Computed values

At the HSE06 hybrid DFT level, rhombohedral KTiO(OH)3 (R-3) shows a calculated lowest direct bandgap of 6.93 eV, a crystal density of 2.07 g/cm³ and an E_compound − E_competing phases of 37 meV/atom. According to PBE0, triclinic Ba7Ca8Zn(O2)16 (P1) has a calculated lowest direct bandgap of 5.72 eV, a crystal density of 4.41 g/cm³ and an E_compound − E_competing phases of 79 meV/atom. According to HSE06 hybrid DFT, cubic Ba2HfSnO6 (Fm-3m) has a calculated lowest direct bandgap of 5.91 eV, a crystal density of 7.78 g/cm³ and an E_compound − E_competing phases of -8 meV/atom. At the HSE06 hybrid DFT level, orthorhombic CdBeTe2 (Pca2_1) shows a calculated lowest direct bandgap of 2.71 eV. At the optB86b-vdW level, BiO(NO3) (P-1) shows a calculated lowest direct bandgap of 3.04 eV. According to HSE06 hybrid DFT, orthorhombic Sr2Sc2O5 (Ima2) has a calculated lowest direct bandgap of 4.71 eV. At the HSE06 hybrid DFT level, monoclinic K2CdThS4 (P2/m) shows a calculated lowest direct bandgap of 3.11 eV and a bandgap calculated with spin–orbit coupling (SOC) of 2.92 eV. At the HSE06+D3 level, orthorhombic BiAuO3 (Pnma) shows a calculated lowest direct bandgap of 2.04 eV, a bandgap calculated with spin–orbit coupling (SOC) of 2.08 eV, a crystal density of 10.59 g/cm³ and an E_compound − E_competing phases of 71 meV/atom. In the lab, V2O5 (Pmmn) shows a smallest direct gap of 2.3 eV (powder, diffuse reflectance). At the r²SCAN+U level, α-vanadium pentoxide shows a calculated lowest direct bandgap of 2.57 eV. At the r²SCAN+U+rVV10 level, monoclinic copper(II) nitrate (P2_1/c) shows a calculated lowest direct bandgap of 2.54 eV. In experiments on WMoSe2S2 (alloy, P63/mmc), the optical gap is 1.74 eV (nanostructure, UV-Vis absorbance). According to HSE06+D3, WMoSe2S2 (Cmc21) has a calculated lowest direct bandgap of 1.90 eV, a bandgap calculated with spin–orbit coupling (SOC) of 1.61 eV, a crystal density of 7.13 g/cm³ and an E_compound − E_competing phases of 56 meV/atom. At the HSE06 hybrid DFT level, NaPd2GaSe4 (Pmmn) shows a calculated lowest direct bandgap of 1.44 eV, a bandgap calculated with spin–orbit coupling (SOC) of 1.18 eV, a crystal density of 5.78 g/cm³ and an E_compound − E_competing phases of 54 meV/atom.